Simulation summary

C12H16N4NiO4S (C2/c) / r²SCAN+rVV10 / ΔHf -0.33 eV/atom
CoSi(BO₃)₂ (R3̄) / r²SCAN+U / ΔHf -2.48 eV/atom
Cs₂ZnCrS₄ (Fddd) / r²SCAN+rVV10 / ΔHf -1.15 eV/atom
Ba₂Si (Pnma) / DFT (r2SCAN) / ΔHf -0.45 eV/atom [experiment: formation enthalpy -107 kJ/mol (powder, Knudsen effusion vapour pressures)]
C6H7ClO4S (P212121) / r²SCAN+rVV10 / ΔHf -0.42 eV/atom
RaFeO3 (R3m) / r²SCAN+U / ΔHf -2.13 eV/atom
K₃Sr₂BiO₆ (C2/m) / DFT (r2SCAN) / ΔHf -1.99 eV/atom
Sc₈RuBi₂ (Immm) / DFT (r2SCAN) / ΔHf -0.38 eV/atom
BaMg₂AuIn (I4mm) / DFT (r2SCAN) / ΔHf -0.49 eV/atom
La₃CoAg₂ (Cmmm) / DFT (r2SCAN) / ΔHf -0.14 eV/atom
RbZnInI4 (P21/m) / r²SCAN+rVV10 / ΔHf -0.93 eV/atom
AlTi₄N₂S (P6̄m2) / DFT (r2SCAN) / ΔHf -1.50 eV/atom
Cu3Al (I4/mmm) / DFT (r2SCAN) / ΔHf -0.20 eV/atom [experiment: Cu3Al (phase not stated): formation enthalpy -16.8 kcal/mol (298 K)]
C₂₂H₂₇CoO₆Ti (P1) / r²SCAN+rVV10 / ΔHf -0.29 eV/atom
Sc₆Co₅Zn (Immm) / DFT (r2SCAN) / ΔHf -0.31 eV/atom
Y4Si7 (Pmm2) / DFT (r2SCAN) / ΔHf -0.62 eV/atom
Cs2AgCaBr6 (P4/mmm) / r²SCAN+rVV10 / ΔHf -1.64 eV/atom
Ti2N2BrCl (Pmm2) / r²SCAN+rVV10 / ΔHf -1.76 eV/atom
Li₂PbP₂O₇ (R32) / DFT (r2SCAN) / ΔHf -2.30 eV/atom
NiZrF6 (R-3) / r²SCAN+U / ΔHf -3.39 eV/atom
YMg₁₄Mn (P6̄m2) / DFT (r2SCAN) / ΔHf 0.03 eV/atom
Nb2RhAu (P4/mmm) / DFT (r2SCAN) / ΔHf -0.31 eV/atom
CaCu₂F₆ (I4/mmm) / DFT (r2SCAN) / ΔHf -2.57 eV/atom
Sr₂Pd₂Bi₃ (Cmcm) / r²SCAN+rVV10 / ΔHf -0.70 eV/atom
Nd₃CuSnSe₇ (P6₃) / r²SCAN+rVV10 / ΔHf -1.55 eV/atom
Ti₂MnRh₂CuGa₂ (P4̄m2) / DFT (r2SCAN) / ΔHf -0.59 eV/atom
Y₃RuSi₃ (Pnma) / DFT (r2SCAN) / ΔHf -0.88 eV/atom
CsBePaSe₄ (P2₁/m) / r²SCAN+rVV10 / ΔHf -1.41 eV/atom
PaHBr₆ (P1̄) / r²SCAN+rVV10 / ΔHf -1.22 eV/atom
Na₂Tl₂B₁₀O₁₇ (C2/c) / DFT (r2SCAN) / ΔHf -2.42 eV/atom
C₁₈H₁₂N₂O₂Pt (P2₁/c) / r²SCAN+rVV10 / ΔHf -0.08 eV/atom
Ca₅Al₂As₆ (Pbam) / DFT (r2SCAN) / ΔHf -1.19 eV/atom